Calculated properties

We ran r2SCAN on Zr<sub>2</sub>SnC MAX phase and found that its shear elastic modulus is 87 GPa and its elastic modulus (E) is 215 GPa. In the lab, Zr2SnC (P63/mmc) shows a Young's modulus of 178 GPa (211 MAX phase).

When Ca<sub>2</sub>NdRuO<sub>6</sub> in Pc is calculated with HSE06 (remark: 4f levels left out), the computed smallest direct gap is 2.87 eV.

When Fe<sub>2</sub>Ge<sub>3</sub> in R-3c is calculated with r2SCAN, the maximum on-site magnetic moment is 1.85 μ_B, the magnetization is 0.00 T, the absolute value of the spin polarization at E<sub>F</sub> is 0.00 % and the energy advantage of parallel spin alignment over the best alternative arrangement is -92 meV per magnetic atom.

When ClF<sub>3</sub> in Pnma is calculated with HSE06, the computed band-gap energy is 4.9 eV.

When LiMn<sub>10</sub>O<sub>20</sub> in C2/c is calculated with r²SCAN+U, the ΔE<sub>f</sub> is -1.8 eV atom⁻¹.

We ran r2SCAN on the (21-31) facet of Er<sub>3</sub>Co<sub>2</sub>Ga<sub>4</sub> in P-6 and found that its surface energy σ is 1.5 J/m2.

We ran r2SCAN on RbAlO<sub>2</sub> in Fd-3m and found that its shear elastic modulus is 47 GPa and its elastic modulus (E) is 122 GPa.

When Pr<sub>5</sub>Fe<sub>2</sub>B<sub>6</sub> in R-3m is calculated with r2SCAN, the volume is 17 Å³/atom.

When Cu<sub>3</sub>Mn<sub>4</sub>ThO<sub>12</sub> in Im-3 is calculated with r2SCAN, the volume is 10 Å³/atom. Measurements on it find a volume of 9.96 Å³/atom (diffraction).

We ran r2SCAN on chalcopyrite LiGaTe<sub>2</sub> and found that its shear elastic modulus is 15 GPa and its elastic modulus (E) is 37 GPa.

When Ti<sub>3</sub>O(PO<sub>4</sub>)<sub>3</sub> in P2<sub>1</sub>/m is calculated with r²SCAN+U, the mass per unit volume is 2.97 g/cm³ and the decomposition energy (negative if stable) is 33 meV atom⁻¹.

We ran PBEsol on Rh<sub>4</sub>Zn<sub>3</sub>As in P4/mmm and found that its computed band-gap energy is 0.0 eV.

When the (2-1-12) facet of SrAs<sub>2</sub>O<sub>6</sub> in P-31m is calculated with r2SCAN, the surface energy σ is 0.8 J/m2.

We ran r²SCAN+U on FeZrTaO<sub>6</sub> in P4<sub>2</sub>nm and found that its magnetic moment is 0.0 Bohr magnetons per atom.

We ran G0W0@r²SCAN on Li<sub>6</sub>Ti<sub>2</sub>O<sub>7</sub> in C2/c and found that its computed E<sub>g</sub>,dir − E<sub>g</sub> (G0W0, no excitonic effects) is 0.04 eV.

When Ga<sub>4</sub>SnSb<sub>2</sub>Se in I-42m is calculated with r²SCAN+rVV10, the mass per unit volume is 5.44 g/cm³, the decomposition energy (negative if stable) is 47 meV atom⁻¹ and the cohesive energy per atom is 3.21 eV atom⁻¹.

We ran r2SCAN on the (105) facet of Ti<sub>2</sub>Cu<sub>3</sub> in I4/mmm and found that its vacuum work function is 4.2 eV.

We ran r2SCAN on Ge and found that its K<sub>0</sub> is 71 GPa. Measurements on it find a bulk modulus of 76.8 GPa.

We ran PBEsol+DMFT at 600 K on Mn<sub>3</sub>O<sub>4</sub> in Pbcm and found that its magnetic-ion share of the DMFT DOS at the gap edge where that share is smaller (0 if gapless or if a wide band sets the gap) is 60 % and its DMFT average long-lived local moment per Mn atom is 4.21 μ_B.

We ran r2SCAN on the (111) surface of MnTiO3 in Pnma and found that its surface energy σ is 1.2 J/m2.

We ran r²SCAN+U on alpha-Cu<sub>3</sub>V<sub>2</sub>O<sub>8</sub> in P-1 and found that its maximum on-site magnetic moment is 0.67 μ_B, its magnetization is 0.00 T and its energy advantage of parallel spin alignment over the best alternative arrangement is -10 meV per magnetic atom.

When SrCa(O<sub>2</sub>)<sub>2</sub> in C2 is calculated with r2SCAN, the ΔE<sub>f</sub> is -2.1 eV atom⁻¹.

When the (201) surface of LuNiGa in Pnma (no spin) is calculated with r2SCAN, the surface energy σ is 1.6 J/m2.

We ran r2SCAN on SrMg2As2 in P-3m1 and found that its ΔE<sub>f</sub> is -1.2 eV atom⁻¹.